First-principles data

According to vdW-DF-cx, MgLaNi₂Ga₂ (space group No. 164) has an electronic density of states near the Fermi level (within about 0.2 eV) of 0.621 states/eV per atom.
At the AM05 level, U2NiAgSn2 (space group P-6m2) shows an electronic density of states near the Fermi level (within about 0.2 eV) of 1.583 states/eV per atom, a spin polarisation in the vicinity of the Fermi level of 37.87 % and a largest single-site spin moment (m_max) of 2.242 μB.
At the r2SCAN level, MgZrNi (space group P-62m) shows an electronic density of states near the Fermi level (within about 0.2 eV) of 0.806 states/eV per atom, a Voigt–Reuss–Hill shear modulus of 31.02 GPa, a VRH Young's modulus of 84.86 GPa, a C11 of 137.9 GPa, a C12 of 91.71 GPa and a C13 of 94.16 GPa.
At the LDA level, CaAuZn3 (space group I4mm) shows an electronic density of states near the Fermi level (within about 0.2 eV) of 0.464 states/eV per atom.
At the BEEF-vdW level, Zr₃CuAs (space group No. 63) shows an electronic density of states near the Fermi level (within about 0.2 eV) of 0.882 states/eV per atom.
At the WC level, Mo₄HfSiN₂ (space group No. 187) shows an electronic density of states near the Fermi level (within about 0.2 eV) of 0.781 states/eV per atom.
At the r2SCAN level, CoNiMn2 (space group P-6m2) (on the lattice of CoNiPt2) (remark: doubtful: two programs disagree under PBEsol) shows an electronic density of states near the Fermi level (within about 0.2 eV) of 0.835 states/eV per atom, a spin polarisation in the vicinity of the Fermi level of -60.95 % and a largest single-site spin moment (m_max) of 3.865 μB.
According to r2SCAN, W₂MoO₆ (space group No. 162) (remark: doubtful: the average over energy may be far from the value at the Fermi level itself, and can even change the other way) has an electronic density of states near the Fermi level (within about 0.2 eV) of 0.413 states/eV per atom.
According to r2SCAN+rVV10, Ir₃Zn₄ (space group No. 166) has an electronic density of states near the Fermi level (within about 0.2 eV) of 0.586 states/eV per atom.
At the MS-B86bl level, HfPt2Se5Te (space group P3m1) (-0.75% biaxial strain in the (0001) plane) shows an electronic density of states near the Fermi level (within about 0.2 eV) of 0.121 states/eV per atom.
According to TPSS, Sr₃IrO₆ (space group No. 225) has an electronic density of states near the Fermi level (within about 0.2 eV) of 0.238 states/eV per atom, a spin polarisation in the vicinity of the Fermi level of 43.60 % and a largest single-site spin moment (m_max) of 1.559 μB.
According to PBEsol, Ta₂Cr₃Fe (space group No. 166) has an electronic density of states near the Fermi level (within about 0.2 eV) of 1.345 states/eV per atom, a spin polarisation in the vicinity of the Fermi level of 19.44 % and a largest single-site spin moment (m_max) of 1.032 μB.
According to HISS, YPd₅Al₄ (space group No. 123) (remark: doubtful) has an electronic density of states near the Fermi level (within about 0.2 eV) of 0.295 states/eV per atom.
At the PBEsol level, FeSn (space group No. 191) (fixed FeGe cell) shows an electronic density of states near the Fermi level (within about 0.2 eV) of 0.929 states/eV per atom, a spin polarisation in the vicinity of the Fermi level of -69.49 %, a largest single-site spin moment (m_max) of 1.185 μB, a magnetocrystalline anisotropy energy density (positive for an easy axis) of 0.802 MJ/m³ and an orbital contribution to the magnetic moment of the most magnetic element of 0.050 μB. In experiments on unstrained FeSn (hexagonal kagome (CoSn type), P6/mmm), the ordered moment is 1.85 μB (for Fe, 100 K).
At the r2SCAN level, PtAg₃ (space group No. 221) (sheared by +3.6% between the [001] and [110] axes) shows an electronic density of states near the Fermi level (within about 0.2 eV) of 0.244 states/eV per atom, a ⟨vF⟩ of 9.838 10⁵ m/s, an elastic strain energy of 3.506 meV/atom and a tangential stress of 2.034 GPa.
At the PBEsol level, Re₃Ir (space group No. 221) (under biaxial strain of +2% in the (001) plane, other dimensions fixed) shows an electronic density of states near the Fermi level (within about 0.2 eV) of 0.783 states/eV per atom, a ⟨vF⟩ of 5.238 10⁵ m/s, an elastic strain energy of 30.35 meV/atom and an average in-plane normal stress (+ tensile, − compressive) of 16.05 GPa.